According to PBEsol+SOC, GdTlSe2 in R-3m has a maximum spin magnetic moment on a single atom of 6.726 μ_B and a maximum absolute m$_{orb}$ over all atomic sites of 0.053 μ_B. At the r²SCAN+rVV10 level, ScFeO$_3$ in P4mm shows a maximum spin magnetic moment on a single atom of 3.923 μ_B and a median optical excitation energy of 5.906 eV. Experiment gives ScFeO3 (R3c) an ordered moment of 3.71 μB (for Fe, 5 K, neutron powder diffraction). According to EV93, trirutile Ta$_2$VO$_6$ (+3% biaxial strain in the (001) plane, other dimensions held) (remark: not the ground state) has a maximum spin magnetic moment on a single atom of 2.482 μ_B and a median optical excitation energy of 4.362 eV. According to v2-sregTM, scheelite gadolinium niobate (+2.4% biaxial strain in the (001) plane) has a maximum spin magnetic moment on a single atom of 6.794 μ_B. At the DFT-PBEsol level, Ru$_2$Ir$_9$Co in P4/mmm (+1% biaxial strain in the (100) plane, other dimensions held) (remark: doubtful) shows a maximum spin magnetic moment on a single atom of 0.759 μ_B. At the HSEsol level, MnAgIn$_2$Te$_4$ in I$\bar{4}$2m (-1.5% biaxial strain in the (001) plane) shows a maximum spin magnetic moment on a single atom of 4.370 μ_B. According to PBE+U, KYNi$_6$O$_8$ in R$\bar{3}$ has a maximum spin magnetic moment on a single atom of 1.750 μ_B. According to DFT-HSE06, FeNiHf$_2$O$_6$ in R3 has a maximum spin magnetic moment on a single atom of 3.691 μ_B. According to PBEsol+U, Rb$_3$MnO$_4$ in I$\bar{4}$2m (at 2 GPa) has a maximum spin magnetic moment on a single atom of 1.844 μ_B. At the rMS-RPBEl level, MoZrTi$_2$O$_8$ in P422 (at 1.5 GPa) shows a maximum spin magnetic moment on a single atom of 1.648 μ_B. According to DFT-HSE06, K$_2$MnGeF$_6$ in R$\bar{3}$ (spins up-up-down) has a maximum spin magnetic moment on a single atom of 4.624 μ_B. At the PBEsol+U level, InGaCrAlO$_6$ in R3 (spins 120° spiral) shows a maximum spin magnetic moment on a single atom of 2.892 μ_B and an energy relative to the ferromagnetically initialized state of 0.497 meV per Cr atom. According to DFT (LDA), Re$_2$Pt$_2$Se$_5$Te$_3$ in P3m1 (remark: doubtful) has a maximum spin magnetic moment on a single atom of 0.910 μ_B. At the DFT-r2SCAN level, H$_4$FeO$_2$Br$_2$ in C2/m (spins parallel) shows a maximum spin magnetic moment on a single atom of 3.627 μ_B. According to PBEsol+SOC, CuCoP$_2$O$_7$ in C2 (at 16 GPa) (remark: doubtful: the run may have ended in a false, metastable or unconverged electronic or spin state) has a maximum spin magnetic moment on a single atom of 2.667 μ_B and a maximum absolute m$_{orb}$ over all atomic sites of 0.162 μ_B. According to SCAN, H$_4$Pb$_2$CuO$_4$Br$_2$ in P4mm (on the lattice of H4Pb2CuO4Cl2) has a maximum spin magnetic moment on a single atom of 0.689 μ_B.